## NaInS2 (sodium indium sulfide) in R-3m, No. 166, +3% biaxial strain in the (0001) plane
GGA-PBEsol results
ε(0): 16.7

## cubic LaAlO3 in Pm-3m, No. 221, -2% biaxial strain in the (111) plane
PBE+D4 results
volume: 10.5 Å³ per atom
experimental value: unstrained LaAlO3 (Pm-3m): volume 11.08 Å³/atom (diffraction)

## Pd2Au2In3Sn in Amm2
MACE-MPA-0 (machine-learned potential) results
E_form: -0.33 eV atom⁻¹

## W2MoS6 (tungsten molybdenum sulfide) in P3m1, No. 156, +3% biaxial strain in the (0001) plane, other dimensions held
PET-MAD-S 1.6+D3(BJ) (machine-learned potential) results
strain energy: 31.09 meV per atom
mean in-plane stress (negative in compression): 8.740 GPa

## O4 Si1 Sn1 in P2, No. 3
GGA-PBE results
ε(0): 6.9

## LiC (lithium carbide) in P6_3/mmc, No. 194
PET-OMat-S (machine-learned potential) results
E_form: 2.00 eV atom⁻¹
experimental value: Li2C2 (orthorhombic, Immm): formation enthalpy -59.5 kJ/mol, or -0.154 eV/atom (298.15 K)

## As2 S6 Ti1 Tl2 in P-3, No. 147
PW91 results
volume: 25.2 Å³ per atom

## CdZnSe2 (cadmium zinc selenide) in P3m1, No. 156, +3% shear strain between [1-100] and [0001]
GGA-PBEsol results
strain energy: 1.199 meV per atom
shear stress τ: 0.506 GPa

## alpha-GaPO4 in P3121, -1.5% uniaxial strain along [11-20]
HSE06@PBE results
calculated energy band gap: 6.33 eV
experimental value: unstrained GaPO4 (P3121): band gap 7.1 eV

## InSe, sheet
r²SCAN+SOC results
electron affinity: 4.26 eV

## C2 N3 Zr5 in R-3m, No. 166, -2.25% biaxial strain in the (0001) plane
GGA-PBE results
average DOS within approximately ±0.2 eV of the Fermi level: 0.261 states/eV per atom
strain energy: 20.80 meV per atom
mean in-plane stress (negative in compression): -11.91 GPa

## F2 H1 Y1 in P4/mmm, No. 123
LDA results
calculated minimum direct energy gap: 3.850 eV

## NaLiNi2O4 (sodium lithium nickel oxide) in C2/m, No. 12, +2% biaxial strain in the (001) plane
GGA-PBE results
(001) out-of-plane strain: -2.025 %

## intermetallic Fe4Co3Ni in Im-3m, No. 229
LDA results
volume: 10.7 Å³ per atom

## LaScAl2O6 (lanthanum scandium aluminum oxide) in I-42m, No. 121
SevenNet-l3i5 (machine-learned potential) results
remark: without LO-TO splitting
top zone-centre optical mode: 726 1/cm

## I1 Mg1 P1 Zn1 in P3m1, No. 156, at 4 GPa
PBE+D3 results
electron band mass: 0.21 m_e